We ran PBEsol+SOC on BaCu<sub>3</sub>O<sub>4</sub> [#65] (biaxially strained by +3% in the (010) plane) and found that its density of states within about 0.2 eV of the Fermi level is 0.348 states/eV per atom, its largest spin moment on one atom is 0.201 μB and its largest orbital moment on one atom, in size is 0.038 μB.
When Hf<sub>2</sub>Cr<sub>3</sub>Mn [#166] (+3.6% [11-20] uniaxial strain, lateral dimensions fixed) is calculated with r2SCAN+rVV10, the density of states within about 0.2 eV of the Fermi level is 0.589 states/eV per atom, the energy relative to the unstrained cell is 17.55 meV/atom and the uniaxial stress, positive in tension is 10.61 GPa.
When CsCl-type TiAl is calculated with DFT-PBEsol, the density of states within about 0.2 eV of the Fermi level is 1.166 states/eV per atom, the mean Fermi velocity is 2.712 10⁵ m/s and the energy relative to the P4/mmm structure is 141.5 meV/atom.
When MgCaAuAg [#216] is calculated with hybrid DFT (HSE06), the density of states within about 0.2 eV of the Fermi level is 0.375 states/eV per atom, the mean Fermi velocity is 10.02 10⁵ m/s, the shear modulus (Hill average) is 12.66 GPa, the Young's modulus (Hill average) is 35.24 GPa, the elastic constant C11 is 73.45 GPa and the elastic constant C12 is 44.30 GPa.
When ZrNiCu [#107] is calculated with AM05+SOC, the density of states within about 0.2 eV of the Fermi level is 0.472 states/eV per atom.
We ran DFT (r2SCAN) on Mg<sub>2</sub>Zr<sub>2</sub>Ag [#139] and found that its density of states within about 0.2 eV of the Fermi level is 0.584 states/eV per atom.
In experiments on MnAlGe (P4/nmm), the ordered moment is 1.4 μB (powder, for Mn, neutron diffraction). When C38-type MnAlGe is calculated with HSE12, the density of states within about 0.2 eV of the Fermi level is 0.217 states/eV per atom, the spin polarisation near the Fermi level is 7.33 % and the largest spin moment on one atom is 4.022 μB.
We ran HSE12s on EuSi<sub>2</sub> [#139] and found that its density of states within about 0.2 eV of the Fermi level is 0.375 states/eV per atom, its spin polarisation near the Fermi level is 6.12 % and its largest spin moment on one atom is 6.949 μB.